Calculated properties

ordered Nb0.5Ta0.5TiO4 in C222 was studied in DFT (PBEsol), where its formation energy equals -2.91 eV/atom.
Within DFT (PBEsol), Au2HgSiSeTe3 in P1 (remark: doubtful: the gap is so narrow that the bands may be inverted) is found to have an electron effective mass of 0.29 m_e.
ordered W0.25Mo0.75 in P2_1/m was studied in DFT (LDA), where its density of states within about 0.2 eV of the Fermi level equals 0.887 states/eV per atom.
Co6Mg3Al2Si in Immm (under an applied pressure of 4.5 GPa) was studied in r2SCAN-L, where its calculated band gap equals 0.00 eV.
Within DFT (LDA), Fe3CoSi4 in R3 is found to have a magnetic moment of 0.15 μB/atom.
nickel tungstate in P2/c (under an applied pressure of 4 GPa) was studied in DFT (r2SCAN), where its largest spin moment on one atom equals 1.654 μB. In experiments on NiWO4 (P2/c), the ordered moment is 2.25 μB (for Ni, by neutron diffraction, on a single crystal).
Within DFT (PBEsol), Y2STeH2 in P-3m1 (using the La2STeH2 cell parameters) is found to have a calculated band gap of 1.53 eV.
Within MACE-MPA-0 (machine-learned potential), Fe5Ni2 in C2/m is found to have a bulk modulus of 180 GPa.
Within SevenNet-l3i5 (machine-learned potential), Zr3IrCo2 in P-3m1 (remark: not the ground state) is found to have a volume of 17.0 Å³/atom.
Na3InCl6 in R3 was studied in PBEsol+SOC, where its electron effective mass equals 0.62 m_e.
Rb2K2ZnP2 in R-3m was studied in hybrid DFT (HSE06), where its calculated band gap equals 1.48 eV.
Within PET-OMAD-S (machine-learned potential), Pd3ZnO6 in Cmmm is found to have a volume of 10.9 Å³/atom.